DFT results

La2Co2Ag (space group #65)
functional: r2SCAN
bulk modulus B_0: 57 GPa

NaIr(SO4)2 (space group #12)
functional: r2SCAN+rVV10
bulk modulus B_0: 54 GPa

zinc-blende ZnS
functional: r2SCAN+rVV10
bulk modulus B_0: 81 GPa
experimental value: bulk modulus 75 GPa (zincblende)

Tb4Mg3Co2 (space group #10)
functional: r2SCAN
bulk modulus B_0: 47 GPa

FePd10B3 (space group #225)
functional: r2SCAN
bulk modulus B_0: 202 GPa

Ca2Al7 (space group #166)
functional: r2SCAN
bulk modulus B_0: 65 GPa

TiCuGe (space group #62)
functional: r2SCAN
bulk modulus B_0: 148 GPa

sulvanite Cu3NbS4 (space group P-43m)
functional: r2SCAN
bulk modulus B_0: 43 GPa

MnZn2Ga (space group #123)
functional: r2SCAN
bulk modulus B_0: 91 GPa

Al2Zr5N3 (space group R-3m)
functional: r2SCAN
bulk modulus B_0: 166 GPa

beta-NaGaO2
functional: r2SCAN
bulk modulus B_0: 82 GPa

LuIrPtSi2 (space group P4/nmm)
functional: r2SCAN
bulk modulus B_0: 190 GPa

LaCoC2 (space group #38)
functional: r2SCAN
bulk modulus B_0: 155 GPa

Y2Fe3Al (space group #166)
functional: r2SCAN
bulk modulus B_0: 85 GPa

Li5YO4 (space group #10)
functional: r2SCAN
bulk modulus B_0: 98 GPa

CaC5H2O4N2·H2O (space group P21/c)
functional: r2SCAN
bulk modulus B_0: 41 GPa

Sc2O2S (space group P63/mmc)
functional: r2SCAN
bulk modulus B_0: 151 GPa

Ca2TiO4 (space group #139)
functional: r2SCAN
bulk modulus B_0: 155 GPa

brownmillerite-type Sr2In2O5
functional: r2SCAN
bulk modulus B_0: 110 GPa

alpha-Si3N4 (space group #159)
functional: r2SCAN+rVV10
bulk modulus B_0: 241 GPa
experimental value: bulk modulus 248 GPa (α, polycrystal)

SrPtGa (space group #62), treated as non-magnetic
functional: r2SCAN
bulk modulus B_0: 77 GPa

cubic BaSnO3 (space group #221), treated as non-magnetic
functional: r2SCAN
bulk modulus B_0: 159 GPa
experimental value: BaSnO3 (Pm-3m): bulk modulus 145.8 GPa (polycrystal, 95% dense, ultrasonic pulse-echo)

LiCaSb (space group #216)
functional: r2SCAN
bulk modulus B_0: 32 GPa

PoO2 (space group #225)
functional: r2SCAN
bulk modulus B_0: 185 GPa

WRu2Zn (space group #225)
functional: r2SCAN
bulk modulus B_0: 282 GPa

GdFeAl4 (space group #51)
functional: r2SCAN
bulk modulus B_0: 92 GPa

CaCo2O4 (space group #88)
functional: r2SCAN+U
bulk modulus B_0: 129 GPa

Zr3Al3C5 (space group P63/mmc)
functional: r2SCAN
bulk modulus B_0: 206 GPa
experimental value: bulk modulus 202 GPa (ceramic)

CaAuAs (space group P63/mmc)
functional: r2SCAN+rVV10
bulk modulus B_0: 72 GPa

FeAl2O4 (space group #227)
functional: r2SCAN
bulk modulus B_0: 208 GPa
experimental value: bulk modulus 211 GPa

Mg3Rh2Cu (space group Cmmm)
functional: r2SCAN
bulk modulus B_0: 111 GPa

NaSr3SbO6 (space group #167)
functional: r2SCAN
bulk modulus B_0: 99 GPa